| compound | symmetry | case | expt. | method | remark | result |
|---|---|---|---|---|---|---|
| Ba3In2O6 | I4/mmm | - | - | HSE06 | - | magnetic moment 0.00 Bohr magnetons per atom |
| CeZr₂O₆ | Pca2₁ | - | - | PBEsol | - | maximum longitudinal piezoelectric constant e33 1.11 C/m2; highest longitudinal piezoelectric charge constant 4.0 pC/N; highest longitudinal piezoelectric g constant 16.4 mV m/N; maximum shear piezoelectric coefficient 8.8 pC/N; piezoelectric d coefficient for hydrostatic loading 6.7 pC/N; maximum electromechanical coupling coefficient k_t² 1.8 % |
| Ni₂In₃ | P3̄m1 | - | - | r²SCAN with the coupling to phonons | - | electronic heat capacity coefficient γel (r2SCAN functional) 4.31 mJ/(mol K²) |
| BaSiP₂ | I4̄2d | - | - | r²SCAN+rVV10 | - | magnetic moment 0.00 Bohr magnetons per atom |
| BaAg₂As₂ | I4/mmm | - | volume 23.02 Å³/atom (295 K, diffraction) | r²SCAN | - | atomic volume 23.5 A^3/atom |
| potassium germanium iodide (KGeI₃) | Pna2₁ | - | - | r²SCAN+rVV10 | - | low-frequency dielectric constant 12.3 |
| hexagonal niobium diboride | - | - | - | PBEsol | - | line resistivity at 8 nm linewidth and 300 K (square cross-section) 15.7 uOhm cm |
| TlHgInTe₄ | I4̄ | - | - | r²SCAN with spin-orbit coupling | - | spin-orbit split-off energy ΔSO (r2SCAN) 0.785 eV; VBM spin splitting (r2SCAN) 22 meV; Rashba parameter at the VBM (r2SCAN) 1.30 eV Å; r²SCAN spin-splitting energy ΔE at the CBM 21 meV; r²SCAN conduction-band-edge Rashba constant 1.41 eV Å |
| LiCaBi | Pnma | - | - | r²SCAN+rVV10 | - | theoretical smallest direct band-gap energy Eg,dir 0.85 eV |
| Ti₉In₃H₂ | R3m | - | - | r²SCAN | the magnetic order is undecided | site magnetic moment (max.) 0.11 Bohr magnetons; spontaneous magnetization 0.06 T; unsigned degree of spin polarisation at EF 28 %; E(lowest non-FM order) − E(FM) 3.4 meV per magnetic atom |
| Cs₈Hf₄AsF₂₁ | P3m1 | - | - | r²SCAN | - | low-frequency dielectric constant 9.2 |
| Bi2InAlSe6 | R3m | - | - | r²SCAN with spin-orbit coupling | - | r²SCAN conduction-band-edge Rashba constant 1.84 eV Å; r²SCAN single-axis weight of the spin polarisation at the bottom of the conduction band 50 %; overall proportion of CBM spin polarization along one axis from r2SCAN 50 %; valence-band-edge valley splitting calculated with r²SCAN 0.000 meV |
| Zn2PCl | Pna21 | wavelength: 1550 | - | crystal optics for second-harmonic generation (r²SCAN's bands, shifted to HSE06's gap) | - | optical birefringence at 1550 nm 0.022; min. phase-matched λ2ω 1174 nm |
| CsMn₂P₂ | I4/mmm | - | - | r²SCAN | - | E_form -0.68 eV/atom |
| Th2PON | P3m1 | - | - | a calculation of effective masses (r²SCAN on HSE06's structure, without spin-orbit coupling) | - | hole effective mass in the lightest direction 1.17 m₀; maximum eigenvalue of the hole effective-mass tensor 1.64 m₀; energy separation between the highest and second-highest valence bands at the VBM k-point 0.00 eV; smallest splitting between the lowest and next conduction bands near the conduction band minimum 1.35 eV; smallest energy separation to the next band among states near the valence band maximum 0.00 eV |
| CaIr₃BeB | P6̄m2 | - | - | r²SCAN | - | magnetic moment 0.00 Bohr magnetons per atom |